Calculated properties

We ran Boltzmann equation in r2SCAN on Cs2SbO2(AsO4) (P21/m) (temperature: 300) and found that its lattice thermal conductivity (κxx + κyy + κzz)/3 at 300 K in r2SCAN is 1.28 W/m-K.
We ran Boltzmann equation in r2SCAN on KInGe2O6 (C2/c) and found that its lattice thermal conductivity (κxx + κyy + κzz)/3 at 300 K in r2SCAN is 5.23 W/m-K.
When tetragonal V3Mg4NaO12 (I-42d) (temperature: 300) is calculated with Boltzmann equation in r2SCAN, the lattice thermal conductivity (κxx + κyy + κzz)/3 at 300 K in r2SCAN is 4.82 W/m-K, the smallest principal value of the lattice thermal conductivity tensor at 300 K from the Boltzmann transport equation with r²SCAN is 3.72 W/m-K, the ratio of maximum to minimum directional lattice thermal conductivity at 300 K from the Boltzmann transport equation with the r2SCAN functional is 1.44, the r2SCAN BTE mode-averaged phonon linewidth normalized by frequency at 300 K is 1.8 % and the relative coherence contribution to the lattice thermal conductivity at 300 K (BTE, r2SCAN) is 17 %.
We ran Boltzmann equation in r2SCAN on AuScO2 (R-3m) (temperature: 300) and found that its lattice thermal conductivity (κxx + κyy + κzz)/3 at 300 K in r2SCAN is 17.6 W/m-K, its smallest principal value of the lattice thermal conductivity tensor at 300 K from the Boltzmann transport equation with r²SCAN is 15.47 W/m-K, its ratio of maximum to minimum directional lattice thermal conductivity at 300 K from the Boltzmann transport equation with the r2SCAN functional is 1.41, its r2SCAN BTE mode-averaged phonon linewidth normalized by frequency at 300 K is 1.6 % and its relative coherence contribution to the lattice thermal conductivity at 300 K (BTE, r2SCAN) is 1 %.
When tetragonal PdCdF4 (I4/mcm) (temperature: 300) is calculated with Boltzmann equation in r2SCAN, the lattice thermal conductivity (κxx + κyy + κzz)/3 at 300 K in r2SCAN is 4.6 W/m-K.
When orthorhombic scandium(III) fluoride (Pnma) (temperature: 300) is calculated with Boltzmann equation in r2SCAN, the lattice thermal conductivity (κxx + κyy + κzz)/3 at 300 K in r2SCAN is 4.01 W/m-K, the smallest principal value of the lattice thermal conductivity tensor at 300 K from the Boltzmann transport equation with r²SCAN is 3.21 W/m-K, the ratio of maximum to minimum directional lattice thermal conductivity at 300 K from the Boltzmann transport equation with the r2SCAN functional is 1.58, the mean fractional phonon linewidth ⟨Γ/ω⟩ at T = 300 K from r²SCAN is 3.4 % and the relative coherence contribution to the lattice thermal conductivity at 300 K (BTE, r2SCAN) is 19 %. In the lab, ScF3 (Pm-3m) shows a thermal conductivity of 9.6 W/(m K) (single crystal, 300 K, absolute steady-state axial heat flow).
When β-tantalum oxide nitride (P21/c) (temperature: 300) is calculated with Boltzmann equation in r2SCAN, the lattice thermal conductivity (κxx + κyy + κzz)/3 at 300 K in r2SCAN is 24.1 W/m-K.
We ran Boltzmann equation in r2SCAN on hexagonal ZnMg2YN3 (P63/mmc) (temperature: 300) and found that its lattice thermal conductivity (κxx + κyy + κzz)/3 at 300 K in r2SCAN is 12.7 W/m-K, its smallest principal value of the lattice thermal conductivity tensor at 300 K from the Boltzmann transport equation with r²SCAN is 8.18 W/m-K, its ratio of maximum to minimum directional lattice thermal conductivity at 300 K from the Boltzmann transport equation with the r2SCAN functional is 1.82, its r2SCAN BTE mode-averaged phonon linewidth normalized by frequency at 300 K is 1.4 % and its relative coherence contribution to the lattice thermal conductivity at 300 K (BTE, r2SCAN) is 2 %.
We ran Boltzmann equation in r2SCAN on monoclinic V2LiNaO6 (C2/c) and found that its lattice thermal conductivity (κxx + κyy + κzz)/3 at 300 K in r2SCAN is 2.56 W/m-K.
We ran Boltzmann equation in r2SCAN on rhombohedral IrRhS3 (R-3) (temperature: 300) and found that its lattice thermal conductivity (κxx + κyy + κzz)/3 at 300 K in r2SCAN is 22.6 W/m-K.
We ran Boltzmann equation in r2SCAN on NaCaBi (Pnma) (temperature: 300) and found that its lattice thermal conductivity (κxx + κyy + κzz)/3 at 300 K in r2SCAN is 1.7 W/m-K.
We ran Boltzmann equation in r2SCAN on titanium(IV) oxide-II (temperature: 300) and found that its lattice thermal conductivity (κxx + κyy + κzz)/3 at 300 K in r2SCAN is 7.6 W/m-K. Experiment gives TiO2 (phase not stated) a thermal conductivity of 6.7 W/(m K) (300 K).
When cubic Al6Cd4O12Se (I-43m) (temperature: 300) is calculated with Boltzmann equation in r2SCAN, the lattice thermal conductivity (κxx + κyy + κzz)/3 at 300 K in r2SCAN is 7.8 W/m-K, the smallest principal value of the lattice thermal conductivity tensor at 300 K from the Boltzmann transport equation with r²SCAN is 7.79 W/m-K, the ratio of maximum to minimum directional lattice thermal conductivity at 300 K from the Boltzmann transport equation with the r2SCAN functional is 1.00, the r2SCAN BTE mode-averaged phonon linewidth normalized by frequency at 300 K is 1.3 % and the relative coherence contribution to the lattice thermal conductivity at 300 K (BTE, r2SCAN) is 4 %.
When double perovskite strontium magnesium tungstate (I4/m) (temperature: 300) is calculated with Boltzmann equation in r2SCAN, the lattice thermal conductivity (κxx + κyy + κzz)/3 at 300 K in r2SCAN is 2.7 W/m-K, the smallest principal value of the lattice thermal conductivity tensor at 300 K from the Boltzmann transport equation with r²SCAN is 2.53 W/m-K, the ratio of maximum to minimum directional lattice thermal conductivity at 300 K from the Boltzmann transport equation with the r2SCAN functional is 1.17, the r2SCAN BTE mode-averaged phonon linewidth normalized by frequency at 300 K is 3.7 % and the relative coherence contribution to the lattice thermal conductivity at 300 K (BTE, r2SCAN) is 16 %.
When scheelite-type ZnCaF4 (temperature: 300) is calculated with Boltzmann equation in r2SCAN, the lattice thermal conductivity (κxx + κyy + κzz)/3 at 300 K in r2SCAN is 2.23 W/m-K, the smallest principal value of the lattice thermal conductivity tensor at 300 K from the Boltzmann transport equation with r²SCAN is 1.77 W/m-K, the ratio of maximum to minimum directional lattice thermal conductivity at 300 K from the Boltzmann transport equation with the r2SCAN functional is 1.39, the r2SCAN BTE mode-averaged phonon linewidth normalized by frequency at 300 K is 6.1 % and the relative coherence contribution to the lattice thermal conductivity at 300 K (BTE, r2SCAN) is 27 %.
We ran Boltzmann equation in r2SCAN on monoclinic GaScO3 (C2/m) (temperature: 300) and found that its lattice thermal conductivity (κxx + κyy + κzz)/3 at 300 K in r2SCAN is 22.0 W/m-K.